{"compound": "Al8P3As5", "space_group": "Cm, #8", "system": "Cm atomic arrangement with 33% mixed pairs", "method": "PET-MAD-S 1.6 (machine-learned potential)", "energy relative to the Cm order with 46% unlike pairs [meV/atom]": -0.233}
{"compound": "CsRbPbCl6", "space_group": "F-43m", "method": "DFT-LDA", "formation energy [eV per atom]": -1.58}
{"compound": "CrMgLi2F7", "space_group": "Ima2, #46", "method": "r2SCAN meta-GGA", "largest spin moment on one atom [μB]": 2.870}
{"compound": "AgAl", "space_group": "P4/mmm, #123", "method": "r2SCAN meta-GGA", "bulk modulus [GPa]": 101}
{"compound": "ZrPbO3", "space_group": "P4mm, #99", "method": "GGA-PBE", "theoretical smallest direct gap [eV]": 2.690}
{"compound": "Ca2CuO2Cl2", "space_group": "I4/mmm", "method": "GGA-PBEsol", "lattice constant a [Å]": 3.830, "lattice constant c [Å]": 14.91, "density [g/cm³]": 3.745, "mean distance to the nearest neighbour [Å]": 2.307, "shortest distance from O to its first shell of neighbours [Å]": 1.915, "longest distance from O to its first shell of neighbours [Å]": 1.915, "experiment": "a = 3.868, c = 15.032 Å (single crystal, 293 K, single-crystal X-ray diffraction)"}
{"compound": "Ga2NP", "space_group": "P3m1, #156", "method": "PET-MAD-S 1.6 (machine-learned potential)", "volume [Å³ per atom]": 15.5}
{"compound": "GaInTe2", "space_group": "P-3m1, #164", "method": "DFT-LDA", "remark": "doubtful: it includes the strain energy of another functional's geometry", "formation energy [eV per atom]": -0.30}
{"compound": "SnGeSi14", "space_group": "P-4m2", "method": "GGA-PBEsol", "formation energy [eV per atom]": 0.05}
{"compound": "Bi3SbSeTe5", "space_group": "Cm, #8", "method": "PET-OMAD-S (machine-learned potential)", "volume [Å³ per atom]": 32.2}
{"compound": "Ti3HfO8", "space_group": "C2/m, #12", "system": "sheared by +2.4% between the [001] and [010] axes", "method": "GFN1-xTB (tight binding)", "hole mass (harmonic mean over directions) [m_e]": 0.797, "energy relative to the unstrained cell [meV/atom]": 1.564, "shear stress [GPa]": 2.146}
{"compound": "SnHfSe4", "system": "nanosheet, keeping the TiSnSe4 lattice", "method": "GGA-PBE", "density of states within about 0.2 eV of the Fermi level [states/eV per atom]": 0.175}
{"compound": "rutile HfO2", "space_group": "P42/mnm, #136", "method": "GLLB-SC", "theoretical band gap [eV]": 6.89, "experiment": "HfO2 (monoclinic, P21/c): band gap 6.0 eV (approximate)"}
{"compound": "FeMgCaH6", "space_group": "F-43m, #216", "method": "r2SCAN meta-GGA", "volume [Å³ per atom]": 8.3}
{"compound": "LiSbO2", "space_group": "R-3m, #166", "method": "GGA-PBE", "lowest optical phonon at the zone centre (negative if imaginary) [cm⁻¹]": -206.5}
{"compound": "double perovskite OsZnBa2O6", "method": "rev-vdW-DF2", "density of states within about 0.2 eV of the Fermi level [states/eV per atom]": 0.493, "spin polarisation near the Fermi level [%]": 84.26, "largest spin moment on one atom [μB]": 1.238}
{"compound": "In4AlSb5", "space_group": "Cm", "method": "PET-OMat-S (machine-learned potential)", "bulk modulus [GPa]": 40}
{"compound": "beta-Si3N4", "system": "initial structure: P63/m", "method": "GGA-PBEsol", "theoretical band gap [eV]": 4.14, "experiment": "Si3N4 (c (cubic), Fd-3m): band gap 4.8 eV"}
{"compound": "Nb3TaN4", "space_group": "P-6m2, #187", "method": "GGA-PBEsol", "density of states within about 0.2 eV of the Fermi level [states/eV per atom]": 0.092}
{"compound": "Al2YLaO6", "space_group": "P-3m1, #164", "method": "DFT-LDA", "remark": "doubtful: it includes the strain energy of another functional's geometry", "formation energy [eV per atom]": -3.47}
{"compound": "Mo2W2Se7Te", "space_group": "P3m1, #156", "system": "(0001) in-plane biaxial strain of -4.5%", "method": "PBE+D3(BJ)", "hole mass (harmonic mean over directions) [m_e]": 0.684, "energy relative to the unstrained cell [meV/atom]": 62.95, "mean in-plane stress, positive in tension [GPa]": -11.84}
{"compound": "Tl3ClBr2", "space_group": "P-6m2, #187", "system": "(0001) in-plane biaxial strain of -1.2%", "method": "rSCAN", "theoretical smallest direct gap [eV]": 2.462}
{"compound": "Al2ScInN4", "space_group": "P3m1, #156", "system": "external pressure of 9 GPa", "method": "r2SCAN meta-GGA", "remark": "without LO-TO splitting", "highest zone-center phonon [cm⁻¹]": 817}
{"compound": "tungstenite (WS2)", "space_group": "P63/mmc, #194", "method": "rev-vdW-DF2", "remark": "without LO-TO splitting", "highest zone-center phonon [cm⁻¹]": 431, "experiment": "highest zone-centre phonon 438 cm⁻¹ (at 300 K, by infrared reflectance, on a pressed pellet)"}
{"compound": "Li2SbNbO6", "space_group": "R-3", "system": "+2% uniaxial strain along [11-20]", "method": "PET-OMat-S (machine-learned potential)", "energy relative to the unstrained cell [meV/atom]": 2.785, "uniaxial stress, positive in tension [GPa]": 4.071}
{"compound": "Ta2Se5", "space_group": "Cmmm, #65", "method": "GGA-PBE", "formation energy [eV per atom]": -0.38}
{"compound": "AlB7P8", "space_group": "Pmm2, #25", "method": "r2SCAN+D3(BJ)", "density [g/cm³]": 2.126, "mean distance to the nearest neighbour [Å]": 1.880, "lattice constant a [Å]": 3.271, "lattice constant b [Å]": 14.54, "lattice constant c [Å]": 5.753, "mean distance from the P site to its first shell of neighbours [Å]": 1.884}
{"compound": "cubic LaAlO3", "space_group": "Pm-3m", "system": "+1.5% uniaxial strain along [110]", "method": "PBE+D3(BJ)", "theoretical smallest direct gap [eV]": 3.313, "experiment": "unstrained LaAlO3 (perovskite, R-3c): band gap 5.6 eV"}
{"compound": "PtRu5", "space_group": "P-6m2, #187", "system": "(0001) in-plane biaxial strain of -0.75%", "method": "PET-OMAD-S (machine-learned potential)", "volume [Å³ per atom]": 13.5}
{"compound": "Zr3GeO8", "space_group": "Amm2", "system": "on the lattice of Zr3HfO8", "method": "GGA-PBEsol", "theoretical smallest direct gap [eV]": 2.237}
{"compound": "Ti3ZrN4Cl4", "space_group": "Cmm2, #35", "method": "vdW-DF-cx", "theoretical smallest direct gap [eV]": 0.801}
{"compound": "Ba2ZrSnO6", "space_group": "P4/mmm", "method": "RPBE", "electron effective mass [electron masses]": 0.32}